{"compound": "monoclinic SnGe4C", "space_group": "Cm, No. 8", "system": "-0.5% strain applied along the [001] axis", "method": "r2SCAN", "average volume per atom [A^3/atom]": 20.3}
{"compound": "rhombohedral RbTmO2", "space_group": "R-3m, No. 166", "experiment": "volume 16.57 Å³/atom (diffraction)", "method": "OFR2", "average volume per atom [A^3/atom]": 16.3}
{"compound": "monoclinic Zn2CdMg4STe6", "space_group": "Cm, No. 8", "method": "PET-MAD-S 1.6 (machine-learned potential)", "average volume per atom [A^3/atom]": 30.6}
{"compound": "tetragonal CoAuAgIn", "space_group": "I-4m2, No. 119", "system": "under an applied pressure of 6 GPa", "method": "PET-OMat-S (machine-learned potential)", "average volume per atom [A^3/atom]": 16.1}
{"compound": "tetragonal Cr4Ga", "space_group": "I4/m, No. 87", "method": "PBEsol", "average volume per atom [A^3/atom]": 11.6}
{"compound": "trigonal In2Pb7", "space_group": "P-31m, No. 162", "method": "PBEsol", "average volume per atom [A^3/atom]": 29.2}
{"compound": "monoclinic BaGd2Se3", "space_group": "C2/m, No. 12", "method": "r2SCAN", "average volume per atom [A^3/atom]": 27.9}
{"compound": "rhombohedral ordered RbAu3Sn0.5Ge0.5", "space_group": "R3m, No. 160", "method": "r2SCAN", "average volume per atom [A^3/atom]": 26.3}
{"compound": "monoclinic ZrSc5Ru8In2", "space_group": "P2/m, No. 10", "method": "MACE-MPA-0 (machine-learned potential)", "average volume per atom [A^3/atom]": 16.8}
{"compound": "Hf2Pt2Co2ZnGa", "space_group": "P-4m2", "system": "at 3 GPa", "method": "PBEsol", "average volume per atom [A^3/atom]": 14.6}
{"compound": "tetragonal Mo3Mn2", "space_group": "P4/mmm, No. 123", "method": "SevenNet-l3i5 (machine-learned potential)", "average volume per atom [A^3/atom]": 13.8}
{"compound": "orthorhombic Y4Sb3Te", "space_group": "Pmm2, No. 25", "method": "BEEF-vdW", "average volume per atom [A^3/atom]": 30.9}